DFT results

Ag8As (I4/mmm) was studied in DFT (r2SCAN), where its Ag 4d orbital occupancy per atom equals 9.9, its mean energy of the filled silver 4d states measured from the Fermi level equals -4.73 eV, its As 4s orbital occupancy per atom equals 1.9, its mean energy of the filled arsenic 4s states measured from the Fermi level equals -10.75 eV, its As 4p orbital occupancy per atom equals 4.0 and its mean energy of the filled arsenic 4p states measured from the Fermi level equals -3.31 eV.
Cs2PuI2Cl4 (C2/m) was studied in r2SCAN+U, where its Pu spin moment magnitude (with SOC) equals 3.74 Bohr magnetons.
La<sub>2</sub>NiBi<sub>4</sub> (P-4m2) was studied in r2SCAN+rVV10, where its worst-axis resistivity scaling figure of merit ρ<sub>0</sub> × λ equals 128 ×10⁻¹⁶ Ω m².
Within r2SCAN+rVV10, SrCaMgCl<sub>6</sub> (P-31c) is found to have a m<sub>h</sub> (∥ ab) of 18 m_e and a hole effective mass along [001] of 1.4 m_e.
TiVMoGa (F-43m) was studied in DFT (r2SCAN), where its distance between the nearest titanium and gallium atoms equals 2.68 Å, its distance between the nearest titanium and molybdenum atoms equals 2.68 Å and its distance between the nearest vanadium and molybdenum atoms equals 2.68 Å.
Within r2SCAN+U, NaV4O10 (P-1) is found to have a distance between the nearest vanadium and oxygen atoms of 1.59 Å and a distance between the nearest sodium and oxygen atoms of 2.35 Å.
Within hybrid DFT (HSE06), Cu<sub>2</sub>HgGeTe<sub>2</sub>Se<sub>2</sub> (Fmm2) is found to have a calculated band-gap energy of 0.25 eV.
Ge4Se3S (P-1) was studied in r2SCAN+rVV10, where its bulk-to-shear modulus ratio equals 1.41, its P-wave velocity V<sub>P</sub> equals 3.37 km s⁻¹, its shear sound velocity equals 2.03 km s⁻¹, its average sound speed v<sub>avg</sub> equals 2.25 km s⁻¹, its Θ<sub>D</sub> equals 235 K and its theoretical minimum κ<sub>L</sub> equals 0.51 W/m·K.
Tl<sub>2</sub>PaBr<sub>4</sub>Cl<sub>2</sub> (C2/m) was studied in r2SCAN+rVV10, where its cell volume per atom equals 32.7 Å^3/atom.
In the lab, Tl3AgTe2 (P21/c) shows a volume of 30.15 Å³/atom (diffraction). Within r2SCAN+rVV10, Tl<sub>3</sub>AgTe<sub>2</sub> (P2<sub>1</sub>/c) is found to have a cell volume per atom of 30.6 Å^3/atom.
Y<sub>3</sub>IrAl<sub>3</sub>SnGe (P-6) was studied in DFT (r2SCAN), where its distance between the nearest iridium and aluminum atoms equals 2.66 Å, its distance between the nearest aluminum and germanium atoms equals 2.82 Å, its distance between the nearest aluminum and tin atoms equals 2.87 Å and its distance between the nearest yttrium and iridium atoms equals 2.89 Å.
Within DFT (r2SCAN), La<sub>2</sub>IrPt (P-3m1) is found to have a distance between the nearest iridium and platinum atoms of 2.86 Å and a distance between the nearest lanthanum and iridium atoms of 2.97 Å.